Calculated properties

compound, symmetry, functional, formation energy from the elements [eV/atom], lab value
Li2O3Si, "Cmc2_1, orthorhombic", rev-vdW-DF2, -2.7, "formation enthalpy -1649.5 kJ/mol, or -2.8493 eV/atom (single crystal, 298.15 K)"
Heusler Co2FeGe, -, r2SCAN+D4, -0.2, "formation enthalpy -46.39 kJ/mol (powder, 298 K, high-temperature direct synthesis calorimetry)"
rhombohedral O3V2, -, rVV10, -2.5, "formation enthalpy -1218.8 kJ/mol, or -2.5264 eV/atom (hexagonal, 298 K)"
α-B4Na2O7, -, LAK, -2.5, "formation enthalpy -777.7 kcal/mol (298 K, crystalline)"
C2LaNi, "Amm2, orthorhombic", B3LYP, -0.3, -
CeIn3, "Pm-3m, cubic", optB88-vdW, -0.4, "formation enthalpy -47.88 kcal/mol (AuCu3 type, 298 K, DTA)"
Mo2S3, P21/m, DFT (r2SCAN), -0.8, formation enthalpy -387 kJ/mol (298 K)
C15 Rh2Sm, -, "MACE-MPA-0 (a learned potential that was trained on PBE), at its own relaxed structure and not DFT's", -0.7, formation enthalpy -197 kJ/mol (by direct synthesis calorimetry)